DFT results

- face-centered cubic elemental magnesium, (001)-oriented surface, film 11.3 angstroms in thickness: DFT (PBEsol) mean density of states in a window of roughly ±0.2 eV centred on EF 0.514 states/eV per atom
- TiVS4 (space group P2/m), sheet, 1-layer slab: DFT-LDA mean density of states in a window of roughly ±0.2 eV centred on EF 0.590 states/eV per atom
- ordered Hf0.5Ti0.5C (space group P4/mmm), vanadium dopant on a titanium site, 1 out of 8: DFT (PBEsol) mean density of states in a window of roughly ±0.4 eV centred on EF 0.190 states/eV per atom
- Al2NP (space group R3m), neutral N interstitial, under +0.75% of biaxial strain in the (0001) plane (on the ordered crystal's own axes), 28-atom cell, from the pure elements: PBEsol+D3(BJ) (remark: doubtful: it includes the strain energy of another functional's geometry) ΔEf -0.29 eV
- Ru2NiAl3 (space group Cmmm), (100)-oriented surface, film 6.2 angstroms in thickness: DFT (PBE) work function φ 4.90 eV
- GeSSe (space group P3m1), sheet, 1-layer slab: r²SCAN+D3(BJ) ΔEf -0.19 eV/atom
- scandium orthotantalate (space group I-4m2): SevenNet-l3i5+D3(BJ) (machine-learned potential) elastic modulus C44 26.94 GPa, isotropic Poisson ratio (VRH) 0.373, polycrystalline longitudinal sound velocity 6.357 km s⁻¹, speed of sound (shear waves, polycrystal) 2.859 km s⁻¹, Debye temperature derived from elastic moduli 404.9 K
- Ru2Pt (space group C2/m), (110)-oriented surface, film 7.8 angstroms in thickness: DFT (PBEsol) specific surface energy 3.18 J/m2
- barium orthoplumbate (space group Pbam): MACE-MPA-0 (machine-learned potential) atomic volume 18.5 Å³ per atom [experimental value: Ba2PbO4 (I4/mmm): volume = 17.44 Å³/atom (diffraction)]
- MnZn3 (space group P63/mmc), (0001)-oriented surface, film 6.5 angstroms in thickness: PET-OMat-S (machine-learned potential) specific surface energy 0.95 J/m2
- Ga2Al2Sb3As (space group P3m1): r2SCAN meta-GGA (remark: doubtful: it includes the strain energy of another functional's geometry) formation energy referenced to the P3m1 phases of GaAlSb2 and GaAlAs2 20.19 meV/atom
- spinel CdIn2O4 (space group Fd-3m): PBE0@PBE computed E_gap 2.97 eV
- ordered Ta0.5Nb0.5P (space group Cm), neutral phosphorus on the tantalum site (PTa) (site 1 of 3), 36-atom host supercell: r2SCAN meta-GGA average nearest-neighbor outward relaxation at the defect site 0.011 Å, maximum displacement of a host atom from its unrelaxed position 0.056 Å
- Heusler VMn2Al (space group Fm-3m): DFT (PBE) (remark: doubtful) mean density of states in a window of roughly ±0.2 eV centred on EF 0.704 states/eV per atom, ⟨vF⟩ 2.219 10⁵ m/s, spin polarization ratio near the Fermi energy -93.73 %, largest atomic spin magnetic moment 1.356 Bohr magnetons [experimental value: ordered moment = 1.5 μB (L21, for Mn, 298 K, neutron powder diffraction)]
- ordered Ga0.5Al0.5 (space group R-3m), silicon dopant on an aluminum site (SiAl), 1 out of 16: MACE-MPA-0 (machine-learned potential) substitution energy 0.57 eV
- t-zirconium(IV) oxide, (100)-oriented surface, film 5.4 angstroms in thickness: rigid-ion Morse (force field) (remark: doubtful) specific surface energy 2.54 J/m2 [experimental value: ZrO2 (tetragonal, P42/nmc): mean surface energy = 0.9 J/m² (nanostructure, surface enthalpy, nanocrystalline samples, area from XRD crystallite size, oxide melt solution calorimetry)]